{"formula": "Zr2N", "sg": "I41/amd", "case": "(001) surface, 7.1 Å film", "xc": "DFT-PBEsol", "surface energy [J/m2]": 1.9}
{"formula": "NiBaSi(101)", "sg": "P4/nmm, No. 129", "case": "t_film = 11.1 Å", "xc": "DFT-r2SCAN", "surface energy [J/m2]": 0.7}
{"formula": "CuNi9Fe2", "sg": "P4/mmm, No. 123", "xc": "DFT-PBEsol", "lattice parameter a [Å]": 3.488, "c-axis length [Å]": 10.44}
{"formula": "MoVNbHfO6", "sg": "R3, No. 146", "xc": "SCAN+rVV10", "remark": "doubtful", "electronic density of states near the Fermi level (within about 0.4 eV) [states/eV per atom]": 0.639, "spin polarisation of the electronic states near the Fermi level [%]": 21.45}
{"formula": "tetragonal PdS", "case": "Cl-on-S substitution, 1-in-16 replacement", "xc": "DFT-PBEsol", "substitution energy [eV]": 0.5}
{"formula": "ZnAgHf", "sg": "I4mm, No. 107", "xc": "PET-OMAD-S (machine-learned potential)", "cell volume per atom [Å³ per atom]": 17}
{"formula": "shandite Co3Sn2Se2", "sg": "R-3m", "case": "neutral Se vacancy, 28-atom cell, from the pure elements", "xc": "MACE-MPA-0 (machine-learned potential)", "formation energy [eV]": 1.7}
{"formula": "RhNbBaO6(11-20)", "sg": "P312, No. 149", "case": "t_film = 7.9 Å", "xc": "DFT-PBEsol", "conduction band minimum below the vacuum level [eV]": 5.7}
{"formula": "ZrSnSe4", "sg": "C2/m", "case": "sheet, 1 layer", "xc": "r²SCAN+rVV10", "remark": "doubtful", "workfunction [eV]": 6.2}
{"formula": "K3F2Br", "sg": "Immm", "case": "(010) surface, 13.1 Å film", "xc": "DFT-r2SCAN", "VBM depth below vacuum [eV]": 5.3}
{"formula": "ordered ReSe0.5Te1.5", "sg": "P-1, No. 2", "case": "neutral native Re interstitial, 36-atom supercell", "xc": "DFT-r2SCAN", "net spin magnetic moment per cell [μ_B]": 0.997, "largest local spin magnetic moment μ_spin [μ_B]": 0.586}
{"formula": "GaRuMg2", "sg": "P63/mmc, No. 194", "xc": "DFT-r2SCAN", "lattice parameter a [Å]": 4.326, "c-axis length [Å]": 8.633, "mass density [g/cm3]": 5.207, "avg. NN distance rNN [Å]": 2.679, "smallest interatomic separation [Å]": 2.498}
{"formula": "tetragonal TiSrO3", "sg": "I4/mcm, No. 140", "case": "Bi-on-Sr substitution, with 25% bismuth", "xc": "DFT-HSE06", "theoretical maximum gap around the Fermi energy [eV]": 3.747, "theoretical energy of the lowest unoccupied state relative to the highest occupied state [eV]": 0.000, "expt.": "undoped TiSrO3 (I4/mcm): band gap = 3.2 eV (single crystal, 4.2 K, spectroscopic ellipsometry)"}
{"formula": "PdCaSeO6(11-20)", "sg": "P312, No. 149", "case": "t_film = 5.0 Å", "xc": "DFT-HSE06", "avg. NN distance rNN [Å]": 1.794, "distance between the top and bottom atomic planes of the slab [Å]": 4.409, "smallest interatomic separation [Å]": 1.630}
{"formula": "B3Si", "sg": "Imma", "case": "Mn substituting for Si (site 1 of 2), 1 in 16", "xc": "DFT-PBEsol", "theoretical maximum gap around the Fermi energy [eV]": 0.472, "theoretical energy of the lowest unoccupied state relative to the highest occupied state [eV]": 0.472, "expt.": "undoped B3Si (Imma): band gap = 2.0 eV (diffuse reflectance)"}
{"formula": "CrTa5", "sg": "Cmmm, No. 65", "xc": "DFT-HSE06", "theoretical VBM–CBM gap [eV]": 0.0}